With SevenNet-l3i5 (machine-learned potential), we obtain for Fe2CoNiB4 (Pm, no. 6) a shear modulus (Hill average) of 85.91 GPa and a Young's modulus (Hill average) of 229.3 GPa.
Calculations on InGa2As3 (Cm, no. 8) with SevenNet-0+D3(BJ) (machine-learned potential) yield a shear modulus (Hill average) of 21.79 GPa and a Young's modulus (Hill average) of 58.14 GPa.
With CHGNet 0.3.0 (machine-learned potential), we obtain for AgCoAlO3 (Imm2, no. 44) (remark: not the ground state) a shear modulus (Hill average) of 20.86 GPa, a Young's modulus (Hill average) of 58.72 GPa, a highest zone-centre vibration of the computed cell of 646.8 cm⁻¹, a Poisson's ratio (Hill average) of 0.408, a longitudinal speed of sound in a polycrystal of 4.843 km/s and a transverse speed of sound in a polycrystal of 1.913 km/s.
With PBEsol, we obtain for NaAgCo2O4 (C2/m, no. 12) a shear modulus (Hill average) of 44.20 GPa, a Young's modulus (Hill average) of 121.3 GPa, a Poisson's ratio (Hill average) of 0.373, a longitudinal speed of sound in a polycrystal of 5.740 km/s and a transverse speed of sound in a polycrystal of 2.586 km/s.
Calculations on MgZnSi2As4 (I-4, no. 82) with PET-OMat-S+D3(BJ) (machine-learned potential) yield a shear modulus (Hill average) of 34.84 GPa, a Young's modulus (Hill average) of 89.41 GPa, a highest zone-centre vibration of the computed cell of 394.8 cm⁻¹, a Poisson's ratio (Hill average) of 0.283, a longitudinal speed of sound in a polycrystal of 5.271 km/s and a transverse speed of sound in a polycrystal of 2.898 km/s.
When Al (Fm-3m) is measured, the shear modulus is 25.5 GPa (293 K, 99.99% purity), the Young's modulus is 69 GPa (wire), the C11 is 107 GPa (face-centred cubic, literature experiment), the C12 is 62 GPa (fcc), the C44 is 28.5 GPa (single crystal, 293 K, ultrasonic) and the Poisson's ratio is 0.355 (polycrystal, rolled). With MACE-MPA-0 (machine-learned potential), we obtain for Al (Fm-3m, no. 225) a shear modulus (Hill average) of 27.56 GPa, a Young's modulus (Hill average) of 74.34 GPa, an elastic constant C11 of 115.0 GPa, an elastic constant C12 of 65.06 GPa, an elastic constant C44 of 29.42 GPa and a Poisson's ratio (Hill average) of 0.348.
Calculations on Cu4ZrPd3 (Im-3m, no. 229) with EAM (force field) yield a shear modulus (Hill average) of 25.57 GPa, a Young's modulus (Hill average) of 72.02 GPa, a highest zone-centre vibration of the computed cell of 276.2 cm⁻¹ and a Poisson's ratio (Hill average) of 0.408.
Calculations on Al3InN4 (P-43m, no. 215) with MACE-MPA-0 (machine-learned potential) yield a shear modulus (Hill average) of 98.87 GPa, a Young's modulus (Hill average) of 251.9 GPa, an energy of mixing from InN and AlN in the F-43m structure of 46.20 meV/atom, a Poisson's ratio (Hill average) of 0.274, a Vickers hardness (empirical estimate) of 14.93 GPa and a longitudinal speed of sound in a polycrystal of 8.470 km/s.
Calculations on In5P3As2 (Cm) with GFN1-xTB (tight binding) yield a shear modulus (Hill average) of 20.27 GPa, a Young's modulus (Hill average) of 54.76 GPa, a Poisson's ratio (Hill average) of 0.351 and a Vickers hardness (empirical estimate) of 3.060 GPa.
With PET-MAD-S 1.6 (machine-learned potential), we obtain for YSc3Al2N6 (Pm, no. 6) a shear modulus (Hill average) of 95.88 GPa, a Young's modulus (Hill average) of 234.9 GPa, a highest zone-centre vibration of the computed cell of 751.0 cm⁻¹, an energy of mixing from YSc5N6 and YAl5N6 in the P2/m structure of 77.02 meV/atom, a Poisson's ratio (Hill average) of 0.225 and a longitudinal speed of sound in a polycrystal of 7.898 km/s.
With PET-OMAD-S (machine-learned potential), we obtain for Ga2PAs (C2, no. 5) a shear modulus (Hill average) of 40.59 GPa, a Young's modulus (Hill average) of 102.4 GPa, a Poisson's ratio (Hill average) of 0.261, a longitudinal speed of sound in a polycrystal of 5.133 km/s, a transverse speed of sound in a polycrystal of 2.918 km/s and an elastic Debye temperature of 348.1 K.
Calculations on Fe2Co3PtNi2 (Fmm2, no. 42) with PET-OMat-S (machine-learned potential) yield a shear modulus (Hill average) of 79.41 GPa, a Young's modulus (Hill average) of 195.6 GPa, a highest zone-centre vibration of the computed cell of 275.1 cm⁻¹ and an energy of mixing from FePt2Ni and FeCo2Ni in the Pmm2 structure of -6.045 meV/atom.